Computed values

crystal & space group & system & functional & remark & result & observed \\
\hline
CsRbCd$_2$SbP & P-3m1 & - & PET-OMat-S (machine-learned potential) & - & G$_H$ 14.14 GPa; Young's modulus (Voigt–Reuss–Hill average) 34.91 GPa; C$_{11}$ 62.02 GPa; C$_{12}$ 23.74 GPa; C$_{13}$ 5.27 GPa; C$_{33}$ 27.66 GPa & - \\
Pd$_6$CuAuIn$_2$ intermetallic & P-1 & - & DFT-PBEsol & - & volume 15.4 Å^3/atom & - \\
AgInSe2 & P42/m & +0.5% uniaxial strain along [100] & vdW-DF2 & - & CBM effective mass 0.40 m_e & - \\
Zr2FePd & P4/mmm & spins parallel & DFT-PBEsol & - & N(E) within ~0.4 eV of E$_F$ 0.897 states/eV per atom; spin polarisation of the electronic states near the Fermi level 11.97 %; largest local magnetic moment (spin contribution) 1.116 μ_B & - \\
NaFeClBr3 & P1 & - & DFT-PBEsol & - & largest local magnetic moment (spin contribution) 3.655 μ_B & - \\
Ta$_6$IrRh intermetallic & Pm-3 & - & DFT-HSE06 & - & ν (Hill average) 0.274; longitudinal wave velocity of the polycrystalline aggregate 5.056 km/s; transverse wave speed c$_T$ in a polycrystalline solid 2.821 km/s; Θ$_D$ (elastic) 364.4 K & - \\
cadmium zinc telluride CdZnTe$_2$ & R3m & ε$_{biax}$ = -3% in the (0001) plane & PET-OMat-S (machine-learned potential) & - & E$_{strain}$ 14.41 meV per atom; average in-plane normal stress (+ tensile, − compressive) -2.407 GPa & - \\
indium scandium nitride In$_2$Sc$_3$N$_5$ & R3m & - & DFT-r2SCAN & - & CBM effective mass 0.25 m_e & - \\
CuClI & P-1 & -0.75% uniaxial strain along [100] & PBEsol+DMFT & - & highest long-lived on-site d-electron moment in the paramagnetic (PM) phase 0.014 μ_B; largest unscreened (instantaneous) d-shell local moment 0.301 μ_B; mass enhancement m*/m 1.002 & - \\
In$_2$Al$_5$As$_4$Sb$_3$ & R3m & - & vdW-DF2 & doubtful: it includes the strain energy of another functional's geometry & formation energy -0.34 eV atom⁻¹ & - \\
SiS$_2$ & C2/m & - & DFT (LDA) & - & volume 16.4 Å^3/atom & SiS2 (I-42d): volume = 21.34 Å³/atom (diffraction) \\
cubic BaSi$_2$ & - & (001) in-plane biaxial strain of +1.5%, no out-of-plane cell relaxation & SevenNet-0 (machine-learned potential) & - & lowest zone-center optical phonon frequency (negative if imaginary) 33.27 cm^-1 & - \\
B2 MnPd & - & ε$_{biax}$ = -3% in the (111) plane & WC & not the ground state & volume 14.0 Å^3/atom & unstrained MnPd (Pm-3m): volume = 15.63 Å³/atom (diffraction) \\
S & I4/mmm & - & r2SCAN+D3(BJ)-ATM & - & volume 22.2 Å^3/atom & S (Fddd): volume = 25.32 Å³/atom (diffraction) \\
zinc gallium aluminum oxide Zn$_2$Ga$_3$AlO$_8$ & R-3m & +5.4% [1-100]/[0001] shear strain & mBJ & - & CBM effective mass 0.36 m_e & - \\
rhombohedral perovskite LaCuO$_3$ & - & -3% axial strain along [0001] at fixed cross-section & DFT-r2SCAN & - & nearest-neighbor distance averaged over all atoms 2.038 Å; min. La–1NN distance 2.467 Å; longest La bond length in the first coordination shell 2.670 Å & - \\